| compound | space group | case | method | remark | formation energy [eV per atom] | measured |
|---|---|---|---|---|---|---|
| TiNbRu4Al2 | R-3m | - | PET-OMat-S (machine-learned potential) | - | -0.7 | - |
| Al$_4$P$_2$AsSb | Pmm2 | - | PET-OMat-S (machine-learned potential) | - | -0.4 | - |
| GeSb$_2$Te$_4$ (GST124) | R3m | nanosheet, 1L nanosheet | MACE-MPA-0 (machine-learned potential) | doubtful: it includes the strain energy of another functional's geometry | -0.1 | - |
| GaInO$_3$ | R-3 | - | MACE-MPA-0 (machine-learned potential) | - | -1.8 | - |
| InS (indium monosulfide) | I4/mcm | - | vdW-DF | - | -0.7 | InS (Pnnm): formation enthalpy = -138.1 kJ/mol (298.15 K) |
| Ga$_4$C$_3$ | R-3m | - | GGA-PBE | doubtful: it includes the strain energy of another functional's geometry | 0.5 | - |
| neighborite (sodium magnesium fluoride) | - | - | GGA-PBE | doubtful: it includes the strain energy of another functional's geometry | -3.3 | formation enthalpy = -1702 kJ/mol (powder, 298 K, precipitation calorimetry) |
| delta-gallium selenide | - | nanosheet, 1L nanosheet | PBE+D3 | doubtful: it includes the strain energy of another functional's geometry | -0.6 | - |
| CoPtSi$_2$ | P2$_1$ | - | GGA-PBE | - | -0.4 | - |
| Li$_5$NCl$_2$ | R-3m | - | GGA-PBEsol | - | -1.2 | - |
| cinnabar cadmium telluride | - | - | PET-OMat-S (machine-learned potential) | - | -0.4 | CdTe (β, F-43m): formation enthalpy = -100 kJ/mol, or -0.52 eV/atom |
| Pd2Au3Cu2Si3 | P2/m | - | LAK | doubtful: it includes the strain energy of another functional's geometry | 0.0 | - |